Simulation summary

- α-quartz GeO₂: DFT (r2SCAN) lowest zone-centre optic mode frequency (negative when imaginary) 121.3 cm⁻¹, average ε∞ 2.949, mean long-wavelength refractive index 1.717, ne − no 0.028 [observed: refractive index 1.735 (quartz), size of the birefringence 0.04 (hexagonal); GeO2 (P42/mnm): electronic permittivity 4.4 (along c)]